Formula, Space group, Case, experiment, Method, Mean atomic volume [Å3/atom]
YSc2InN4, P4/mmm, -, -, r²SCAN, 12.7
C7Si, P3m1, -, -, GGA-PBEsol, 6.8
beta-BiI, -, +2.4% biaxial strain in the (100) plane, unstrained BiI (C2/m): volume 39.78 Å³/atom (diffraction), PBE+D3(BJ), 40.5
HfZrO4, I41/a, +1.5% uniaxial strain along [001], -, GGA-PBE, 11.6